First-principles data

Crystal; Space group; Functional; Result; measured
monoclinic Ba2Mg3Pd2; C2/m; r2SCAN; "ωp 3.23 eV; square root of the mean-square Fermi velocity 4.58 ×10⁵ m/s; figure of merit ρ0λ 23.4 ×10⁻¹⁶ Ω m²; lowest Drude plasma frequency 2.80 eV; maximum plasma frequency 3.60 eV; resistivity × MFP along the best axis 21.0 ×10⁻¹⁶ Ω m²"; -
cubic Ta6FeIn; Pm-3; r2SCAN; "principal component of the electric field gradient at the tantalum site 18.8 ×10²¹ V/m²; asymmetry parameter of the electric field gradient at Ta 1; Ta quadrupolar coupling magnitude 1440 MHz; frequency of the uppermost Ta NQR line 276 MHz; principal component of the electric field gradient at the iron site 0.00 ×10²¹ V/m²; principal component of the electric field gradient at the indium site 0.00 ×10²¹ V/m²"; -
orthorhombic V12Zn3Al; Pmmm; r2SCAN; "V 3d PDOS at EF (states/eV/V atom) 1.09; Zn 3d PDOS at EF (states/eV/Zn atom) 0.034; Al 3p PDOS at EF (states/eV/Al atom) 0.25"; -
tetragonal La2RuCu3Sn4; P-4m2; r2SCAN; "Cu 3d PDOS per atom integrated over occupied states 9.7; occupied Cu 3d band center relative to the Fermi level -3.40 eV; Sn 5s PDOS per atom integrated over occupied states 1.4; occupied Sn 5s band center relative to the Fermi level -7.70 eV; Sn 5p PDOS per atom integrated over occupied states 2.9; occupied Sn 5p band center relative to the Fermi level -2.95 eV"; -
Zn4SeS3; R3m; r²SCAN shifted to the HSE06 gap; "long-wavelength limit of the optical refractive index n∞ 2.34; ε∞ 5.46; refractive index n (λ = 589 nm) 2.45; long-wavelength birefringence 0.002; birefringence at a wavelength of 589 nm 0.000; energy at which direct absorption first reaches 1 per micrometre 2.85 eV"; -
orthorhombic Cu3Ag2Au3; Immm; r2SCAN; absorptive part ε2 of the interband dielectric function averaged from 800 to 2500 nm 21; -
YWO4; Cmmm; r²SCAN+U; "elastic tensor component C44 41.3 GPa; elastic tensor component C55 145 GPa; elastic tensor component C66 32.1 GPa"; -
monoclinic Tl3Pb2CeTe6; C2/m; r²SCAN+rVV10; "Ce 5d PDOS per atom integrated over occupied states 2.2; Ce 4f PDOS per atom integrated over occupied states 1.0; occupied Ce 4f band center relative to the Fermi level -0.61 eV; Te 5s PDOS per atom integrated over occupied states 1.7; occupied Te 5s band center relative to the Fermi level -10.40 eV; Te 5p PDOS per atom integrated over occupied states 4.3"; -
orthorhombic La3Cu9Ga2; Immm; r2SCAN; "La 5d PDOS per atom integrated over occupied states 2.5; occupied La 5d band center relative to the Fermi level -2.52 eV; La 4f PDOS per atom integrated over occupied states 0.2; occupied La 4f band center relative to the Fermi level -1.91 eV; Cu 3d PDOS per atom integrated over occupied states 9.7; occupied Cu 3d band center relative to the Fermi level -3.13 eV"; -
trigonal TiMo3Ga2C2; P3m1; r2SCAN; "mean Bader charge on titanium atoms 1.49 e; mean Bader charge on molybdenum atoms 0.84 e; mean Bader charge on gallium atoms -0.41 e; mean Bader charge on carbon atoms -1.60 e"; -
Pr2NiO4; Cmce; r²SCAN+U; volume 13.3 Å^3/atom; volume 13.16 Å³/atom (diffraction)
MgNiF6; R-3m; r²SCAN+U+rVV10; "principal component of the electric field gradient at the magnesium site -1.74 ×10²¹ V/m²; asymmetry parameter of the electric field gradient at Mg 0.00; Mg quadrupolar coupling magnitude 8.35 MHz; frequency of the uppermost Mg NQR line 2.51 MHz; principal component of the electric field gradient at the nickel site 2.17 ×10²¹ V/m²; asymmetry parameter of the electric field gradient at Ni 0.00"; -